{"formula": "Sn2ZrO6", "sg": "P4_2/mnm", "case": "temperature: 300", "xc": "r²SCAN", "lattice contribution to the thermal conductivity at 300 K, maximized over direction (Boltzmann equation, r2SCAN functional) [W/m-K]": 29.58, "directionally averaged lattice thermal conductivity κl at 300 K for a monoisotopic composition (Peierls–Boltzmann equation, r2SCAN) [W/m-K]": 25.98, "four-phonon scattering fraction for heat-carrying modes at 300 K from the Boltzmann transport equation with r2SCAN [%]": 3.8, "r2SCAN BTE mean free path Λ50 at 50% thermal conductivity accumulation at 300 K [nm]": 78.9, "phononic thermal conductivity κph parallel to the crystallographic a axis at 300 K from the BTE at the r2SCAN level [W/m-K]": 22.74, "r2SCAN lattice thermal conductivity κL in the b direction at 300 K from the phonon Boltzmann equation [W/m-K]": 22.74}
{"formula": "Bi3DyPbSi3O13", "sg": "P3", "case": "temperature: 300", "xc": "r²SCAN", "lattice contribution to the thermal conductivity at 300 K, maximized over direction (Boltzmann equation, r2SCAN functional) [W/m-K]": 0.85, "directionally averaged lattice thermal conductivity κl at 300 K for a monoisotopic composition (Peierls–Boltzmann equation, r2SCAN) [W/m-K]": 0.81, "four-phonon scattering fraction for heat-carrying modes at 300 K from the Boltzmann transport equation with r2SCAN [%]": 24.4, "r2SCAN BTE mean free path Λ50 at 50% thermal conductivity accumulation at 300 K [nm]": 4.4, "phononic thermal conductivity κph parallel to the crystallographic a axis at 300 K from the BTE at the r2SCAN level [W/m-K]": 0.85, "r2SCAN lattice thermal conductivity κL in the b direction at 300 K from the phonon Boltzmann equation [W/m-K]": 0.85}
{"formula": "HfRu2Si", "sg": "Fm-3m", "case": "temperature: 300", "xc": "r²SCAN", "lattice contribution to the thermal conductivity at 300 K, maximized over direction (Boltzmann equation, r2SCAN functional) [W/m-K]": 15.62, "directionally averaged lattice thermal conductivity κl at 300 K for a monoisotopic composition (Peierls–Boltzmann equation, r2SCAN) [W/m-K]": 17.45, "four-phonon scattering fraction for heat-carrying modes at 300 K from the Boltzmann transport equation with r2SCAN [%]": 5.0, "r2SCAN BTE mean free path Λ50 at 50% thermal conductivity accumulation at 300 K [nm]": 27.2, "phononic thermal conductivity κph parallel to the crystallographic a axis at 300 K from the BTE at the r2SCAN level [W/m-K]": 15.62, "r2SCAN lattice thermal conductivity κL in the b direction at 300 K from the phonon Boltzmann equation [W/m-K]": 15.62}
{"formula": "lutetium oxide (Lu2O3)", "sg": "Ia-3", "case": "temperature: 300", "xc": "r²SCAN", "lattice contribution to the thermal conductivity at 300 K, maximized over direction (Boltzmann equation, r2SCAN functional) [W/m-K]": 13.80, "directionally averaged lattice thermal conductivity κl at 300 K for a monoisotopic composition (Peierls–Boltzmann equation, r2SCAN) [W/m-K]": 13.87, "four-phonon scattering fraction for heat-carrying modes at 300 K from the Boltzmann transport equation with r2SCAN [%]": 2.4, "r2SCAN BTE mean free path Λ50 at 50% thermal conductivity accumulation at 300 K [nm]": 158.9, "phononic thermal conductivity κph parallel to the crystallographic a axis at 300 K from the BTE at the r2SCAN level [W/m-K]": 13.80, "r2SCAN lattice thermal conductivity κL in the b direction at 300 K from the phonon Boltzmann equation [W/m-K]": 13.80, "measured": "thermal conductivity = 12.2 W/(m K) (295 K)"}
{"formula": "In2GeTe", "sg": "I-42d", "case": "temperature: 300", "xc": "r2SCAN+rVV10", "lattice contribution to the thermal conductivity at 300 K, maximized over direction (Boltzmann equation, r2SCAN functional) [W/m-K]": 5.57, "directionally averaged lattice thermal conductivity κl at 300 K for a monoisotopic composition (Peierls–Boltzmann equation, r2SCAN) [W/m-K]": 5.39, "four-phonon scattering fraction for heat-carrying modes at 300 K from the Boltzmann transport equation with r2SCAN [%]": 23.1, "r2SCAN BTE mean free path Λ50 at 50% thermal conductivity accumulation at 300 K [nm]": 94.3, "phononic thermal conductivity κph parallel to the crystallographic a axis at 300 K from the BTE at the r2SCAN level [W/m-K]": 5.57, "r2SCAN lattice thermal conductivity κL in the b direction at 300 K from the phonon Boltzmann equation [W/m-K]": 5.57}
{"formula": "TiGe7O16", "sg": "Cmmm", "case": "temperature: 300", "xc": "r²SCAN", "lattice contribution to the thermal conductivity at 300 K, maximized over direction (Boltzmann equation, r2SCAN functional) [W/m-K]": 31.04, "directionally averaged lattice thermal conductivity κl at 300 K for a monoisotopic composition (Peierls–Boltzmann equation, r2SCAN) [W/m-K]": 28.24, "four-phonon scattering fraction for heat-carrying modes at 300 K from the Boltzmann transport equation with r2SCAN [%]": 4.0, "r2SCAN BTE mean free path Λ50 at 50% thermal conductivity accumulation at 300 K [nm]": 77.3, "phononic thermal conductivity κph parallel to the crystallographic a axis at 300 K from the BTE at the r2SCAN level [W/m-K]": 25.27, "r2SCAN lattice thermal conductivity κL in the b direction at 300 K from the phonon Boltzmann equation [W/m-K]": 25.69}
{"formula": "ordered SiTe0.5S1.5", "sg": "P2_1", "xc": "r2SCAN+rVV10", "lattice contribution to the thermal conductivity at 300 K, maximized over direction (Boltzmann equation, r2SCAN functional) [W/m-K]": 5.04}
{"formula": "WAl6O12", "sg": "R-3", "case": "temperature: 300", "xc": "r²SCAN", "lattice contribution to the thermal conductivity at 300 K, maximized over direction (Boltzmann equation, r2SCAN functional) [W/m-K]": 15.02, "directionally averaged lattice thermal conductivity κl at 300 K for a monoisotopic composition (Peierls–Boltzmann equation, r2SCAN) [W/m-K]": 14.96, "four-phonon scattering fraction for heat-carrying modes at 300 K from the Boltzmann transport equation with r2SCAN [%]": 2.2, "r2SCAN BTE mean free path Λ50 at 50% thermal conductivity accumulation at 300 K [nm]": 66.6, "phononic thermal conductivity κph parallel to the crystallographic a axis at 300 K from the BTE at the r2SCAN level [W/m-K]": 14.83, "r2SCAN lattice thermal conductivity κL in the b direction at 300 K from the phonon Boltzmann equation [W/m-K]": 14.83}
{"formula": "rhombohedral LaAlO3", "sg": "R-3c", "case": "temperature: 300", "xc": "r²SCAN", "lattice contribution to the thermal conductivity at 300 K, maximized over direction (Boltzmann equation, r2SCAN functional) [W/m-K]": 10.97, "directionally averaged lattice thermal conductivity κl at 300 K for a monoisotopic composition (Peierls–Boltzmann equation, r2SCAN) [W/m-K]": 9.83, "four-phonon scattering fraction for heat-carrying modes at 300 K from the Boltzmann transport equation with r2SCAN [%]": 10.1, "r2SCAN BTE mean free path Λ50 at 50% thermal conductivity accumulation at 300 K [nm]": 4.1, "phononic thermal conductivity κph parallel to the crystallographic a axis at 300 K from the BTE at the r2SCAN level [W/m-K]": 9.24, "r2SCAN lattice thermal conductivity κL in the b direction at 300 K from the phonon Boltzmann equation [W/m-K]": 9.24, "measured": "thermal conductivity = 0.32 W/(cm K) (single crystal, substrate at superconducting YBCO bolometer operating temperature)"}
{"formula": "Mg2Sr2Sb3", "sg": "C2/m", "xc": "r2SCAN+rVV10", "lattice contribution to the thermal conductivity at 300 K, maximized over direction (Boltzmann equation, r2SCAN functional) [W/m-K]": 2.64}
{"formula": "anatase (titanium dioxide)", "case": "temperature: 300", "xc": "r²SCAN", "lattice contribution to the thermal conductivity at 300 K, maximized over direction (Boltzmann equation, r2SCAN functional) [W/m-K]": 11.95, "directionally averaged lattice thermal conductivity κl at 300 K for a monoisotopic composition (Peierls–Boltzmann equation, r2SCAN) [W/m-K]": 9.93, "four-phonon scattering fraction for heat-carrying modes at 300 K from the Boltzmann transport equation with r2SCAN [%]": 12.0, "r2SCAN BTE mean free path Λ50 at 50% thermal conductivity accumulation at 300 K [nm]": 22.8, "phononic thermal conductivity κph parallel to the crystallographic a axis at 300 K from the BTE at the r2SCAN level [W/m-K]": 11.95, "r2SCAN lattice thermal conductivity κL in the b direction at 300 K from the phonon Boltzmann equation [W/m-K]": 11.95, "measured": "TiO2 (I41/amd): thermal conductivity = 13.9 W/(m K) (film, 345 nm, in the basal plane, 295 K, beam-offset time-domain thermoreflectance)"}
{"formula": "BaAgP", "sg": "P63/mmc", "xc": "r2SCAN+rVV10", "lattice contribution to the thermal conductivity at 300 K, maximized over direction (Boltzmann equation, r2SCAN functional) [W/m-K]": 4.36}
{"formula": "Sr2AlNbO6", "sg": "Fm-3m", "case": "temperature: 300", "xc": "r²SCAN", "lattice contribution to the thermal conductivity at 300 K, maximized over direction (Boltzmann equation, r2SCAN functional) [W/m-K]": 9.06, "directionally averaged lattice thermal conductivity κl at 300 K for a monoisotopic composition (Peierls–Boltzmann equation, r2SCAN) [W/m-K]": 9.11, "four-phonon scattering fraction for heat-carrying modes at 300 K from the Boltzmann transport equation with r2SCAN [%]": 17.0, "r2SCAN BTE mean free path Λ50 at 50% thermal conductivity accumulation at 300 K [nm]": 6.5, "phononic thermal conductivity κph parallel to the crystallographic a axis at 300 K from the BTE at the r2SCAN level [W/m-K]": 9.06, "r2SCAN lattice thermal conductivity κL in the b direction at 300 K from the phonon Boltzmann equation [W/m-K]": 9.06}
{"formula": "gallium(II) sulfide (GaS)", "sg": "R-3m", "xc": "r2SCAN+rVV10", "lattice contribution to the thermal conductivity at 300 K, maximized over direction (Boltzmann equation, r2SCAN functional) [W/m-K]": 33.02}
{"formula": "ordered Ge0.25Si0.75O2", "sg": "P3_221", "xc": "r²SCAN", "lattice contribution to the thermal conductivity at 300 K, maximized over direction (Boltzmann equation, r2SCAN functional) [W/m-K]": 7.43}
{"formula": "Os3Al2Ge2Si", "sg": "P-4n2", "case": "temperature: 300", "xc": "r²SCAN", "lattice contribution to the thermal conductivity at 300 K, maximized over direction (Boltzmann equation, r2SCAN functional) [W/m-K]": 2.72, "directionally averaged lattice thermal conductivity κl at 300 K for a monoisotopic composition (Peierls–Boltzmann equation, r2SCAN) [W/m-K]": 2.51, "four-phonon scattering fraction for heat-carrying modes at 300 K from the Boltzmann transport equation with r2SCAN [%]": 15.9, "r2SCAN BTE mean free path Λ50 at 50% thermal conductivity accumulation at 300 K [nm]": 48.2, "phononic thermal conductivity κph parallel to the crystallographic a axis at 300 K from the BTE at the r2SCAN level [W/m-K]": 2.72, "r2SCAN lattice thermal conductivity κL in the b direction at 300 K from the phonon Boltzmann equation [W/m-K]": 2.72}